{"compound": "LiInPI", "space_group": "R3m", "system": "at 0.5 GPa", "method": "PET-OMat-S (machine-learned potential)", "cell volume per atom [Å3/atom]": 25.8}
{"compound": "half-Heusler MgPtSb", "space_group": "F-43m, no. 216", "method": "SevenNet-l3i5 (machine-learned potential)", "cell volume per atom [Å3/atom]": 21.4}
{"compound": "In4Ga2P3Sb3", "space_group": "Cm", "system": "+1.6% biaxial strain in the (001) plane", "method": "PBEsol", "cell volume per atom [Å3/atom]": 28.2}
{"compound": "CuAu-ordered Ga0.5In0.5P", "method": "PET-OMat-S (machine-learned potential)", "cell volume per atom [Å3/atom]": 23.6}
{"compound": "LaScCO", "space_group": "R3m", "method": "PBEsol", "cell volume per atom [Å3/atom]": 15.0}
{"compound": "orthorhombic Ge1 O8 Si2 Sn1", "space_group": "Immm, no. 71", "method": "MACE-MPA-0 (machine-learned potential)", "cell volume per atom [Å3/atom]": 9.6}
{"compound": "orthorhombic Ag1 In1 S1 Te1", "space_group": "I212121, no. 24", "system": "-2.25% axial strain in the [010] direction", "method": "PBE+D3", "cell volume per atom [Å3/atom]": 28.6}
{"compound": "TiMo2Co2Si3", "space_group": "Cmcm", "system": "at 2 GPa", "method": "r²SCAN+rVV10", "cell volume per atom [Å3/atom]": 12.8}
{"compound": "cubic copper chromium vanadium sulfide (CuCr4VS8)", "space_group": "F-43m, no. 216", "system": "biaxial ε∥ = +1.5%, (001) plane", "method": "MACE-MPA-0 (machine-learned potential)", "remark": "not the ground state", "cell volume per atom [Å3/atom]": 18.1}
{"compound": "B2 ScRu", "space_group": "Pm-3m, no. 221", "method": "r²SCAN+SOC", "cell volume per atom [Å3/atom]": 16.4, "observed": "volume = 16.43 Å³/atom (diffraction)"}
{"compound": "orthorhombic Ba1 Hf1 O6 Sr1 Ti1", "space_group": "Pmmm, no. 47", "system": "biaxial ε∥ = +1%, (001) plane", "method": "PET-MAD-S 1.6+D3(BJ) (machine-learned potential)", "cell volume per atom [Å3/atom]": 13.4}
{"compound": "cubic intermetallic CaY", "space_group": "Pm-3m, no. 221", "system": "-3% axial strain in the [110] direction", "method": "PET-MAD-S 1.6 (machine-learned potential)", "cell volume per atom [Å3/atom]": 36.2}
{"compound": "rock-salt TiN", "space_group": "Fm-3m", "method": "PBEsol", "cell volume per atom [Å3/atom]": 9.3, "observed": "volume = 9.49 Å³/atom (diffraction)"}
{"compound": "NbMo", "space_group": "Cmmm", "method": "r²SCAN+D3(BJ)+SOC", "cell volume per atom [Å3/atom]": 16.4}
{"compound": "hexagonal FeNiGe", "system": "biaxial ε∥ = +1.6%, (11-20) plane", "method": "LDA", "remark": "doubtful", "cell volume per atom [Å3/atom]": 11.4}
{"compound": "tetragonal barium calcium titanium oxide (BaCaTi2O6)", "space_group": "P4/mmm, no. 123", "system": "biaxial ε∥ = -1.5%, (001) plane", "method": "rigid-ion Morse (force field)", "cell volume per atom [Å3/atom]": 11.9}
{"compound": "tetragonal zinc gallium aluminum sulfide (ZnGaAlS4)", "space_group": "I-4, no. 82", "method": "LDA", "cell volume per atom [Å3/atom]": 19.8}
{"compound": "tetragonal copper thallium telluride (Cu2TlTe2)", "space_group": "I4/mmm, no. 139", "system": "under 3 GPa", "method": "SCAN", "cell volume per atom [Å3/atom]": 22.7}
{"compound": "AlBNSb", "space_group": "P-6m2", "method": "PBE+D3(BJ)", "cell volume per atom [Å3/atom]": 16.0}
{"compound": "BiP3Se2Te4", "space_group": "Imm2", "method": "PET-OMAD-S (machine-learned potential)", "cell volume per atom [Å3/atom]": 24.3}
{"compound": "Pb4SnTe5", "space_group": "I4/mmm", "method": "PET-OMAD-S (machine-learned potential)", "cell volume per atom [Å3/atom]": 33.0}
{"compound": "orthorhombic ordered Sn0.125Ge0.875", "space_group": "Amm2, no. 38", "system": "+2% axial strain in the [100] direction", "method": "PBEsol", "cell volume per atom [Å3/atom]": 24.6}
{"compound": "Li4NbAg3O8", "space_group": "C2/m", "method": "PBEsol", "cell volume per atom [Å3/atom]": 10.7}
{"compound": "orthorhombic cadmium indate (CdIn2O4)", "space_group": "Imma, no. 74", "system": "biaxial ε∥ = +0.75%, (001) plane", "method": "MACE-MPA-0 (machine-learned potential)", "cell volume per atom [Å3/atom]": 14.5, "observed": "unstrained CdIn2O4 (Fd-3m): volume = 13.75 Å³/atom (diffraction)"}
{"compound": "Nb2CAl MAX phase", "space_group": "P63/mmc, no. 194", "method": "r2SCAN", "cell volume per atom [Å3/atom]": 14.5}
{"compound": "hexagonal hafnium chromium nitride (HfCrN2)", "space_group": "P-6m2, no. 187", "method": "SevenNet-0 (machine-learned potential)", "cell volume per atom [Å3/atom]": 10.4}
{"compound": "B2 cesium iodide", "system": "biaxial ε∥ = -2.4%, (110) plane", "method": "PET-OMAD-S (machine-learned potential)", "cell volume per atom [Å3/atom]": 44.1, "observed": "unstrained CsI (Pm-3m): volume = 47.62 Å³/atom (diffraction)"}
{"compound": "rhombohedral PZT 50/50 (Pb2ZrTiO6)", "space_group": "R3m, no. 160", "method": "PBEsol", "cell volume per atom [Å3/atom]": 13.3}
{"compound": "WMo3S7Se", "space_group": "P3m1", "system": "-4.5% uniaxial strain along [1-100]", "method": "PET-MAD-S 1.6+D3(BJ) (machine-learned potential)", "cell volume per atom [Å3/atom]": 17.6}
{"compound": "cubic C3 N1 Nb4", "space_group": "Pm-3m, no. 221", "method": "PET-OMat-S (machine-learned potential)", "cell volume per atom [Å3/atom]": 11.3}
{"compound": "orthorhombic indium chromium tin oxide (In6Cr2SnO8)", "space_group": "Immm, no. 71", "method": "PBE+U", "cell volume per atom [Å3/atom]": 17.5}
{"compound": "tetragonal cadmium tin selenide (CdSnSe2)", "space_group": "P4/nmm, no. 129", "method": "rev-vdW-DF2", "cell volume per atom [Å3/atom]": 33.0}